Calculated properties

With LDA, we obtain for GeAs2S2Te2 in #160 (under an applied pressure of 1.5 GPa) an average volume per atom of 22 Å3/atom. Calculations on TiMoN2 in #25 with r2SCAN yield a calculated E_gap of 0.0 eV. Calculations on SnGeSi10 in Cm (+1.2% biaxial strain in the (001) plane) with PBEsol yield a strain energy per atom of 3.574 meV per atom and an average in-plane normal stress (+ tensile, − compressive) of 2.224 GPa. Calculations on CoAgMgSb in #31 with PBE yield a magnetization M of 0.1 Bohr magnetons per atom. Calculations on BaFCl in #129 with optB88-vdW yield an average volume per atom of 24 Å3/atom. In the lab, it shows a volume of 23.25 Å³/atom (diffraction). With PET-OMat-S (machine-learned potential), we obtain for pyrite-type zinc diselenide (under uniaxial strain of -3% in the [110] direction) a strain energy per atom of 4.354 meV per atom and a uniaxial stress σ (positive in tension) of -2.224 GPa. With SCAN, we obtain for TaNbCN in #156 a D(E) averaged from about 0.2 eV below to about 0.2 eV above EF of 0.476 states/eV per atom and an average band velocity magnitude at EF of 3.971 10⁵ m/s. Calculations on Hg3S2Te in #5 (+3.6% biaxial strain in (100), no Poisson relaxation) with r²SCAN+D3(BJ) yield a calculated min. direct gap of 1.018 eV. With r2SCAN, we obtain for HfZrGe2O8 in C222 a conduction-band effective mass of 0.55 m_e. With r2SCAN, we obtain for LiOsSn2O6 in #225 a D(E) averaged from about 0.2 eV below to about 0.2 eV above EF of 0.297 states/eV per atom. With PBEsol, we obtain for Mg2Cd4S3Se3 in #156 (under an applied pressure of 6 GPa) an average volume per atom of 23 Å3/atom. With vdW-DF-cx, we obtain for CaNTe3 in #148 a D(E) averaged from about 0.2 eV below to about 0.2 eV above EF of 0.253 states/eV per atom. With r2SCAN, we obtain for CsLiAu2Cl6 in #119 (under an applied pressure of 3 GPa) (remark: doubtful) a mean NN distance of 2.577 Å. With Buckingham (force field), we obtain for anatase titanium(IV) oxide in #141 (+3% biaxial strain in (100), no Poisson relaxation) a strain energy per atom of 24.65 meV per atom and an average in-plane normal stress (+ tensile, − compressive) of 10.66 GPa. With PBE+D3(BJ), we obtain for a freestanding sheet of In4Se3S (remark: doubtful) an electron affinity χ of 4.6 eV. Calculations on ZrNbN2 in #166 with PBE yield an a-axis lattice constant of 3.191 Å, a cell length c of 15.54 Å, a crystal density of 7.712 g/cm3 and a mean NN distance of 2.246 Å.